DFT results

- Bi2Th3O7Se2 (R-3m): r2SCAN+rVV10 volume per atom 17.8 A^3/atom
- Li₃S₄Ta (Pmn2₁): r²SCAN volume per atom 22.5 A^3/atom
- Co₁₅Mo₂Y₂ (R3̄m): r²SCAN volume per atom 13.0 A^3/atom
- BBe₂CuS₄ (Pmn2₁): PBE volume per atom 14.4 A^3/atom
- B₂HTaW₅ (Cm), no spin: r²SCAN volume per atom 12.1 A^3/atom
- WC-type vanadium(III) nitride: r²SCAN volume per atom 8.5 A^3/atom [experimental value: VN (Fm-3m): volume 8.77 Å³/atom (diffraction)]
- bismuth tungsten oxide (Aea2), no spin: r²SCAN volume per atom 13.9 A^3/atom [experimental value: Bi2WO6 (Pca21): volume 13.55 Å³/atom (diffraction)]
- Sb₂Sr (P2₁/m): r2SCAN+rVV10 volume per atom 31.8 A^3/atom
- CuHg2InSe4 (I-42m): r²SCAN volume per atom 27.0 A^3/atom
- Sr(OH)F·2H₂O (Cmc2₁): r2SCAN+rVV10 volume per atom 8.7 A^3/atom
- Mg₂PbPd₃Zn₂ (P6₃/mmc): r²SCAN volume per atom 16.9 A^3/atom
- InIrSm (P6̄2m): r²SCAN volume per atom 21.9 A^3/atom